First-principles data

Compound, Symmetry, System, expt., Theory, Remark, Result
YGa4N5, Immm, -, -, LDA, -, calculated smallest direct gap 0.357 eV
ZrGe5N8, R-3m, -, -, SevenNet-l3i5 (machine-learned potential), -, shear modulus (Hill average) 113.8 GPa; Young's modulus (Hill average) 285.2 GPa; elastic constant C11 379.8 GPa; elastic constant C12 139.8 GPa; elastic constant C13 96.26 GPa; elastic constant C33 318.8 GPa
Cd2AsPTe6, Cm, uniaxially strained by +0.75% along [010], -, r²SCAN+D4, -, calculated band gap 0.2 eV
Ta2VW3, Cmmm, -, -, LDA, -, density of states within about 0.2 eV of the Fermi level 0.733 states/eV per atom
KScO2, R-3m, -, -, LDA, -, lowest optical phonon at the zone centre (negative if imaginary) 135.2 cm⁻¹
Ca4ZnO5, I4/m, -, -, HSE06@PBE, -, calculated band gap 4.6 eV
V3C2F, P-4m2, -, -, WC, -, density of states within about 0.2 eV of the Fermi level 0.886 states/eV per atom; spin polarisation near the Fermi level 16.59 %; largest spin moment on one atom 0.539 μB
InGaS2, P-6m2, -, -, PBE+D3(BJ), -, bulk modulus 32 GPa
C15 YIr2, Fd-3m, +1% biaxial strain in the (001) plane, "unstrained YIr2 (Fd-3m): band gap 0 eV (a metal, no gap)", GGA-PBEsol, -, calculated band gap 0.0 eV
BaPb2As2O8, P1, -, -, GGA-PBE, -, calculated band gap 3.1 eV
Ga2BAs3, Imm2, -1% biaxial strain in the (010) plane, -, LDA, without LO-TO splitting, highest zone-center phonon 621 cm⁻¹
SrHfSb2Te2, P4mm, -, -, GGA-PBE, -, volume 29 Å³ per atom
hexagonal Gd2O3, P-3m1, "-3% uniaxial strain along [11-20], other dimensions held", -, GGA-PBEsol, doubtful, electron effective mass 3.27 electron masses
MgMnO2, Cm, -, -, rigid-ion Morse (force field), doubtful: it relaxed to a cell whose proportions differ from the given one's by over 8%, shear modulus (Hill average) 21.22 GPa; Young's modulus (Hill average) 59.32 GPa; highest zone-centre vibration of the computed cell 577.6 cm⁻¹; Poisson's ratio (Hill average) 0.398; longitudinal speed of sound in a polycrystal 5.915 km/s; transverse speed of sound in a polycrystal 2.440 km/s
Cs4FeO3, P-1, -, -, PBE+U, -, formation energy -1.4 eV per atom
PtNi3Si4, Pm, "+1% (001) biaxial strain, out-of-plane dimension fixed", -, GGA-PBE, -, "density of states within about 0.2 eV of the Fermi level 0.311 states/eV per atom; energy relative to the unstrained cell 3.183 meV/atom; mean in-plane stress, positive in tension 3.780 GPa"
ScNbAs2, P-6m2, -, -, SevenNet-0+D3(BJ) (machine-learned potential), -, lowest optical phonon at the zone centre (negative if imaginary) 76.12 cm⁻¹
anatase-type SnO2, -, -, SnO2 (P42/mnm): band gap 3.6 eV (bulk), TASK, -, calculated band gap 3.3 eV
MoVS4, -, sheet, -, revPBE, -, density of states within about 0.2 eV of the Fermi level 0.523 states/eV per atom
CsKAgInCl6, I-4m2, -, -, PET-MAD-S 1.6 (machine-learned potential), -, volume 29 Å³ per atom
TiTaO4, P-42_1m, -, -, LDA, -, density of states within about 0.4 eV of the Fermi level 0.541 states/eV per atom; spin polarisation near the Fermi level 42.77 %; largest spin moment on one atom 0.647 μB
CoRuAl2, P4/mmm, -, -, GGA-PBE, -, formation energy -0.6 eV per atom
Mg2ZnO3, P-3m1, +1.6% uniaxial strain along [0001], -, GGA-PBEsol, -, volume 10 Å³ per atom
Nb2W2S7Se, Pm, -1.2% uniaxial strain along [100], -, PBE+D3(BJ), doubtful, density of states within about 0.4 eV of the Fermi level 0.450 states/eV per atom
TiTaGe2, P4/mmm, -, -, r²SCAN, -, formation energy -0.2 eV per atom
InGaAl2O6, Cm, (001) plane strained biaxially by +1%, -, GLLB-SC, doubtful, hole mass (harmonic mean over directions) 1.301 m_e
Re2SSe2Te, P3m1, -, -, r²SCAN, doubtful: it includes the strain energy of another functional's geometry, formation energy -0.1 eV per atom
Zn3Bi2, Pn-3m, -, -, MACE-MPA-0 (machine-learned potential), -, volume 28 Å³ per atom
CdZnS2, P3m1, -, -, PET-OMAD-S (machine-learned potential), -, shear modulus (Hill average) 22.96 GPa; Young's modulus (Hill average) 61.72 GPa; elastic constant C11 93.84 GPa; elastic constant C12 50.88 GPa; elastic constant C13 46.12 GPa; elastic constant C33 124.3 GPa
TiYAl2O6, I-42m, -, -, SevenNet-l3i5 (machine-learned potential), -, volume 10 Å³ per atom
Ge3Si, Cm, -, -, GFN1-xTB (tight binding), -, volume 24 Å³ per atom
SiO2, Fddd, (001) plane strained biaxially by +1%, "unstrained SiO2 (P42/mnm): optical gap 8.75 eV (single crystal, 290 K, optical absorption threshold)", HSE06@PBE, -, calculated smallest direct gap 7.489 eV